DFT results

* HgBe3F6 [Cm], no spin: r2SCAN+rVV10 atomic volume 16.9 Å^3/atom
* TlTiO(AsO4) [Pna21]: r2SCAN+U atomic volume 14.9 Å^3/atom
* V2ZnMg2O8 [No. 4]: DFT-HSE06 atomic volume 13.5 Å^3/atom
* GaZn3Ba [No. 107]: DFT-r2SCAN atomic volume 21.9 Å^3/atom
* SnPb3Dy12B4 [No. 229]: DFT-r2SCAN atomic volume 25.2 Å^3/atom
* Co2NiCaO6 [No. 63]: r2SCAN+rVV10 atomic volume 10.9 Å^3/atom
* SnNiLi2O4 [No. 10]: r2SCAN+U atomic volume 9.8 Å^3/atom
* α-V2O5: r2SCAN+U+rVV10 atomic volume 12.3 Å^3/atom [lab value: volume = 12.91 Å³/atom (diffraction)]
* RbLi6SbO6 [R-3m]: DFT-r2SCAN atomic volume 10.2 Å^3/atom
* Nb4SiC3 MAX phase: DFT-r2SCAN atomic volume 12.6 Å^3/atom
* Mo7WHf8Li16O48 [No. 1]: r2SCAN+U atomic volume 10.6 Å^3/atom
* Pd2Ca3O6 [No. 15]: DFT-r2SCAN atomic volume 12.6 Å^3/atom
* TaHfPS [No. 44]: DFT-r2SCAN atomic volume 16.4 Å^3/atom
* LaSbO [No. 11]: DFT-r2SCAN atomic volume 23.8 Å^3/atom
* Sc3Ti5N8 [R-3m]: DFT-r2SCAN atomic volume 10.1 Å^3/atom
* In4Mg2Se3S5 [No. 8]: r2SCAN+rVV10 atomic volume 23.3 Å^3/atom